BEEF-vdW predicts that Cs2AgAuTe2 (P-6m2) (+1% uniaxial strain along [0001], other dimensions held) (remark: without LO-TO splitting) has an ω_max(Γ) of 116 cm-1.
DFT-r2SCAN gives Hg3Cd2S3Se2 (Imm2, no. 44) (-1.2% equibiaxial strain in (001)) (remark: without LO-TO splitting) an ω_max(Γ) of 271 cm-1.
DFT-r2SCAN gives AlHg2LiSe4 (I-4, no. 82) (ε_biax = +3% in the (110) plane, all other strains zero) (remark: without LO-TO splitting) an ω_max(Γ) of 340 cm-1.
DFT-r2SCAN gives CdIrSr2 (Cm, no. 8) (+2.25% equibiaxial strain in (001)) (remark: without LO-TO splitting) an ω_max(Γ) of 158 cm-1.
r2SCAN+D3(BJ) gives MgTiO3 (Cmcm) (remark: without LO-TO splitting) an ω_max(Γ) of 727 cm-1. As measured, MgTiO3 (R-3) has a highest zone-centre phonon of 714 cm⁻¹ (powder, 293 K, Raman spectroscopy).
rVV10 predicts that AlS (P63/mmc) (at 3 GPa) (remark: without LO-TO splitting) has an ω_max(Γ) of 500 cm-1.
DFT-HSE06 gives SiGe9 (I-4m2, no. 119) ([110] axis strained uniaxially by +0.8%) (remark: without LO-TO splitting) an ω_max(Γ) of 402 cm-1.
PET-OMat-S (machine-learned potential) gives Y4AsP2Se (P2/m, no. 10) (remark: without LO-TO splitting) an ω_max(Γ) of 294 cm-1.
SevenNet-0 (machine-learned potential) predicts that Sn4ZnMg7 (P-43m, no. 215) (same cell size and shape as Mg7ZnGe4) (remark: without LO-TO splitting) has an ω_max(Γ) of 311 cm-1.
DFT-PBEsol predicts that rock-salt CdS (Fm-3m, no. 225) (remark: without LO-TO splitting) has an ω_max(Γ) of 143 cm-1. As measured, CdS (F-43m) has a highest zone-centre phonon of 246 cm⁻¹ (film, 4.1 nm, 100 K, in situ resonant Raman).
DFT-PBEsol predicts that NaTlFe2Se4 (C2) (on the lattice of NaTlFe2S4) (remark: without LO-TO splitting) has an ω_max(Γ) of 371 cm-1.
PET-OMAD-S (machine-learned potential) gives Ga2AsSb (P3m1, no. 156) (remark: without LO-TO splitting) an ω_max(Γ) of 244 cm-1.
PET-OMat-S (machine-learned potential) gives CdBe4Te5 (I-4m2, no. 119) ([001] axis strained uniaxially by -0.8%) (remark: without LO-TO splitting) an ω_max(Γ) of 506 cm-1.
DFT-PBEsol gives Ga2Sc2La (I4/mmm, no. 139) (remark: without LO-TO splitting) an ω_max(Γ) of 235 cm-1.
DFT-PBEsol predicts that CdZn4Se4Te (R3m) (at 1.5 GPa) (remark: without LO-TO splitting) has an ω_max(Γ) of 236 cm-1.
DFT-PBEsol predicts that chalcopyrite AlGaN2 (-0.75% equibiaxial strain in (001)) (remark: without LO-TO splitting) has an ω_max(Γ) of 720 cm-1.
MACE-MPA-0 (machine-learned potential) predicts that HgZn3S4 (Cm) (at 2 GPa) (remark: without LO-TO splitting) has an ω_max(Γ) of 319 cm-1.
DFT-r2SCAN predicts that BaIn2P2 (R-3m) (remark: without LO-TO splitting) has an ω_max(Γ) of 268 cm-1.
DFT-HSE06 predicts that Bi2CoO6 (P-31m, no. 162) (remark: without LO-TO splitting) has an ω_max(Γ) of 588 cm-1.
DFT-HSE06 gives Al3Ga2As2Sb3 (R3m, no. 160) (external pressure of 1.5 GPa) (remark: without LO-TO splitting) an ω_max(Γ) of 355 cm-1.
DFT-PBEsol gives Nb2SrBa3O9 (P-3m1, no. 164) (remark: without LO-TO splitting) an ω_max(Γ) of 820 cm-1.
DFT-r2SCAN gives AuCs5O2Se (P4/mmm, no. 123) (same cell size and shape as Cs5AuO2Te) (remark: without LO-TO splitting) an ω_max(Γ) of 565 cm-1.
DFT-PBEsol gives Ga2Ca3O6 (I4/mmm, no. 139) (external pressure of 6 GPa) (remark: without LO-TO splitting) an ω_max(Γ) of 723 cm-1.
PET-OMat-S+D3(BJ) (machine-learned potential) predicts that Ca2Pb2IBr7 (Cm, no. 8) (remark: without LO-TO splitting) has an ω_max(Γ) of 210 cm-1.
PET-OMat-S (machine-learned potential) predicts that Pt2RbKCs2C4 (Cm, no. 8) (ε_biax = -3% in the (010) plane, all other strains zero) (remark: without LO-TO splitting) has an ω_max(Γ) of 1911 cm-1.
PET-OMat-S (machine-learned potential) gives Sc2TeSeH2 (P-6m2, no. 187) (remark: without LO-TO splitting) an ω_max(Γ) of 921 cm-1.
DFT-r2SCAN predicts that Cu8Ga (I4/mmm) (remark: without LO-TO splitting) has an ω_max(Γ) of 222 cm-1.
DFT-r2SCAN gives CdCu2SiS2Te2 (C2, no. 5) (remark: without LO-TO splitting) an ω_max(Γ) of 464 cm-1.
MACE-MPA-0 (machine-learned potential) gives BaSrHf3O8 (Cm) (remark: without LO-TO splitting) an ω_max(Γ) of 623 cm-1.
rVV10 predicts that Bi2N (R-3m, no. 166) (remark: without LO-TO splitting) has an ω_max(Γ) of 117 cm-1.
DFT-r2SCAN predicts that KLiO (Cmce) (+1.5% shear strain between [100] and [010]) (remark: without LO-TO splitting) has an ω_max(Γ) of 677 cm-1.
DFT-r2SCAN predicts that cubic Cs2NaAlF6 (Fm-3m) (+2% biaxial strain in the (001) plane) (remark: without LO-TO splitting) has an ω_max(Γ) of 532 cm-1.